Simulation summary

| compound | space group | case | method | remark | result | observed |
|---|---|---|---|---|---|---|
| PbZrBa2O6 | Fm-3m, No. 225 | +2% equibiaxial strain in (111), other strain components zero | DFT (PBE) | - | theoretical energy band gap 1.38 eV | - |
| FeVP | F-43m, No. 216 | - | AM05 | - | Poisson's ratio from the Hill-averaged bulk and shear moduli 0.281; polycrystalline longitudinal sound velocity 7.997 km s⁻¹; transverse wave speed cT in a polycrystalline solid 4.412 km s⁻¹; Debye characteristic temperature from elastic data 635.7 K | - |
| GaCuSi | P4/nmm, No. 129 | ε_biax = -1.5% in the (001) plane | DFT-LDA | - | DOS near EF (about ±0.2 eV) 0.270 states/eV per atom; ⟨σ∥⟩ (tension positive) -1.076 GPa | - |
| SnZnMgO4 | Imma, No. 74 | - | GLLB-SC | doubtful | harmonic mean of the directional hole effective masses 1.860 m₀ | - |
| 2H-tungsten ditelluride | - | ε_biax = +2.4% in the (0001) plane | rev-vdW-DF2 | doubtful | strain energy 13.28 meV/atom | - |
| ordered Mg0.25Zn0.75O | Cm, No. 8 | ε_biax = +4.5% in the (001) plane | DFT (PBEsol) | - | harmonic mean of the directional hole effective masses 0.528 m₀ | - |
| Ge4WPbO8 | P2/m, No. 10 | at the lattice parameters of Ge4WSnO8 | DFT (PBE) | - | DOS near EF (about ±0.4 eV) 0.240 states/eV per atom | - |
| LaIr3GeSi | P63/mmc | - | DFT (PBE) | - | atomic volume 17.6 Å³ per atom | - |
| FeCoF5 | P21/c, No. 14 | - | PBE+U | - | magnetic moment per atom 0.00 μB/atom | - |
| InGa3C3 | P-6m2 | - | DFT (PBEsol) | doubtful | lattice constant a 3.397 angstrom; mean nearest-neighbour (NN) spacing 2.021 angstrom | - |
| NaCl-type lutetium nitride | - | ε_biax = -0.8% in the (001) plane | DFT-LDA | - | atomic volume 12.5 Å³ per atom | unstrained LuN (Fm-3m): volume 13.53 Å³/atom (diffraction) |
| LuScTa2Se8 | Cm | - | PET-MAD-S 1.6 (machine-learned potential) | - | E_f -1.08 eV/atom | - |
| ordered AlP0.75As0.25 | Cm, No. 8 | - | r2SCAN+D3(BJ) | - | theoretical smallest direct gap 2.052 eV | - |
| AlCu3Ni | R3m, No. 160 | - | PET-OMat-S (machine-learned potential) | - | compression modulus 141 GPa | - |
| Sc4YN5 | R-3m, No. 166 | - | DFT (PBE) | - | lattice constant a 3.252 angstrom; length of lattice vector c 39.82 angstrom; mass density 4.627 g/cm3; mean nearest-neighbour (NN) spacing 2.290 angstrom | - |
| wurtzite Si0.5Ge0.5 | - | - | optB88-vdW | - | atomic volume 22.1 Å³ per atom | - |